First-principles data

Crystal & Space group & Case & Theory & Atomic volume [Å³/atom] & measured \\
\hline
AuInSn & No. 166 & - & MACE-MPA-0 (machine-learned potential) & 25.6 & - \\
Ga$_2$TeSe & No. 187 & +2.4% uniaxial strain along [11-20] & r²SCAN+D3(BJ) & 27.7 & - \\
ZrGeO$_4$ (zirconium germanate) & No. 141 & - & r2SCAN meta-GGA & 11.8 & ZrGeO4 (I41/a): volume = 10.41 Å³/atom (diffraction) \\
Al$_6$P$_2$AsSb$_3$ & No. 156 & - & DFT-LDA & 24.4 & - \\